Calculated properties

Task: estimate the r2SCAN meta-GGA result for CaTh3C6 (space group R3c).
Answer: volume 16.0 Å³ per atom

Task: estimate the r2SCAN meta-GGA result for CrSi12As6 (space group R-3) (spin-restricted).
Answer: energy of formation 0.27 eV per atom

Q: What does DFT (PBEsol) give for the YNi4B(10-10) surface (space group P6/mmm) (spin-restricted)?
A: The surface energy is 2.27 J/m².

Q: What does Boltzmann equation in PET-MAD, on a structure that the potential relaxed and DFT didn't give for Ba3Cu2Sn2Se8 (space group I-42d) (temperature: 300)?
A: The share of the lattice thermal conductivity that is tunnelling between modes at 300 K by the Boltzmann equation in a learned potential is 74.73 %, the share of the heat-carrying phonons' scattering that is by four-phonon collisions at 300 K by the Boltzmann equation in a learned potential is 17.3 %, the free path beyond which half of the heat is carried at 300 K by the Boltzmann equation in a learned potential is 4.3 nm, the lattice thermal conductivity along a at 300 K by the Boltzmann equation in a learned potential is 0.26 W/(m K), the lattice thermal conductivity along b at 300 K by the Boltzmann equation in a learned potential is 0.26 W/(m K) and the lattice thermal conductivity along c at 300 K by the Boltzmann equation in a learned potential is 0.25 W/(m K).

Task: estimate the HSE06+D3 result for Ca2CdSb2 (space group Pnma).
Answer: net moment 0.00 μB per atom

Q: What does r2SCAN+U give for the BaHfSe3(10-10) surface (space group P6_3/mmc) (remark: perhaps lowered by a distortion)?
A: The surface energy is 0.44 J/m².

Q: What does HSE06 hybrid DFT give for orthorhombic LaGaO3 (space group Pnma)?
A: The volume is 11.8 Å³ per atom.
Experiment gives it a volume of 11.74 Å³/atom (diffraction).

Task: estimate the Boltzmann equation in the hybrid HSE06 result for CuBe2BS4 (space group I-4) (temperature: 300).
Answer: mean lattice thermal conductivity in HSE06 at 300 K 23.2 W/(m K), lattice thermal conductivity in its worst direction at 300 K by the Boltzmann equation in HSE06 20.76 W/(m K), ratio of the best direction's lattice thermal conductivity to the worst's at 300 K by the Boltzmann equation in HSE06 1.18, mean width of the phonons, as a share of their frequency, at 300 K by the Boltzmann equation in HSE06 0.75 % and share of the lattice thermal conductivity that is tunnelling between modes at 300 K by the Boltzmann equation in HSE06 0.56 %